Computed values

When Cr5B3 [I4/mcm] (-1.5% biaxial strain parallel to (001)) is calculated with r2SCAN, the calculated bandgap energy is 0.00 eV. Experiment gives unstrained Cr5B3 (I4/mcm) a band gap of 0 eV (metallic, no gap).
When Sn2PbSrK2O7 [P3] is calculated with vdW-DF3-opt1, the average electron effective mass is 0.82 m₀.
When C3IN [P2_1/m] (constrained to the C3BrN lattice) is calculated with rev-vdW-DF2, the calculated bandgap energy is 2.60 eV.
When CrFI2 [Immm] is calculated with rev-vdW-DF2, the density is 5.239 g/cm3, the ⟨dNN⟩ is 2.338 Å, the lattice constant a is 3.877 Å, the b-axis lattice constant is 3.926 Å, the c-axis lattice parameter is 13.53 Å and the mean bond length between the I site and its 2 nearest neighbours is 2.712 Å.
When CuCa2BaSi2O8 [P-3m1] is calculated with LDA+U, the density of electronic states g(E) within roughly 0.4 eV on either side of the Fermi level is 0.171 states/eV per atom, the spin polarization around the Fermi energy is -100 % and the maximum atom-resolved spin moment is 0.688 Bohr magnetons.
When Cu2ZnSnS4 [I-4] (at 8 GPa) is calculated with r2SCAN, the reciprocal of the direction-averaged inverse hole effective mass is 0.364 m₀.
We ran MS0 on HfLu2MgO6 [R3] (remark: doubtful: it includes the strain energy of another functional's geometry) and found that its ΔEf is -3.54 eV atom⁻¹.
When ordered Mg0.25Cd0.25Hg0.5Te [I-4m2] is calculated with MACE-MPA-0 (machine-learned potential) (remark: without LO-TO splitting), the highest Γ-point phonon frequency is 177 cm⁻¹.
We ran r2SCAN on Al3Ni4MgCa2 [P-4m2] ([001] axis strained uniaxially by -0.8%) (remark: doubtful) and found that its density of electronic states g(E) within roughly 0.2 eV on either side of the Fermi level is 0.535 states/eV per atom.
When ordered Sn1.75Si0.25C [P3m1] is calculated with HSE12, the density of electronic states g(E) within roughly 0.4 eV on either side of the Fermi level is 0.220 states/eV per atom.
When Ag3AsS4 (silver thioarsenate) [Pmn2_1] is calculated with M06-2X, the calculated bandgap energy is 4.43 eV.
When CuAg4Br5 [R3m] is calculated with r2SCAN, the ΔEf is -0.48 eV atom⁻¹.
We ran PET-OMAD-S (machine-learned potential) on ordered Ga0.5Al0.5As0.25Sb0.75 [Fmm2] (Amm2-ordered) and found that its volume per atom is 27.2 Å3/atom.
We ran r²SCAN+rVV10 on monoclinic sodium nickel oxide and found that its maximum atom-resolved spin moment is 0.847 Bohr magnetons. In experiments on it, the ordered moment is 1 μB (monoclinic Jahn-Teller distorted layered structure, powder, for Ni, neutron diffraction).
We ran PBEsol on Ga2PbPt2 [P6_3/mmc] (remark: without LO-TO splitting) and found that its highest Γ-point phonon frequency is 192 cm⁻¹.
When SrLaRu2Ge2 [P4mm] (+4.5% shear strain between [100] and [001]) is calculated with optB88-vdW, the calculated bandgap energy is 0.00 eV.
We ran SevenNet-l3i5+D3(BJ) (machine-learned potential) on Bi4Cu2Mg2Ba3 [P-3m1] and found that its B0 is 43 GPa.
When NiAl3Co4 [Immm] (constrained to the Co4Pt3Ni lattice) is calculated with PBEsol, the calculated bandgap energy is 0.00 eV.
We ran r2SCAN on TaTiLuO6 [P-31c] and found that its reciprocal of the direction-averaged inverse hole effective mass is 1.704 m₀.
We ran SCAN on NiCo [R-3m] and found that its density of electronic states g(E) within roughly 0.2 eV on either side of the Fermi level is 1.020 states/eV per atom, its average Fermi velocity is 3.787 10⁵ m/s, its spin polarization around the Fermi energy is -73.91 % and its maximum atom-resolved spin moment is 1.912 Bohr magnetons. In the lab, NiCo (Fm-3m) shows an ordered moment of 1.8 μB (for Co, neutron diffraction).
When PtTiTaSe6 [Cm] (at 2 GPa) is calculated with HSE06, the calculated bandgap energy is 0.00 eV.
When NbIr2Cu3Al2 [P3m1] is calculated with PBEsol, the density of electronic states g(E) within roughly 0.2 eV on either side of the Fermi level is 0.530 states/eV per atom.
We ran evGW0@PBEsol on MgRb2IBr3 [Immm] (at 4.5 GPa) and found that its calculated bandgap energy is 6.03 eV.
When CuSr2SeO6 [I4/m] (constrained to the Sr2CuTeO6 lattice) is calculated with PBEsol, the net magnetic moment μ is 0.10 μB per atom.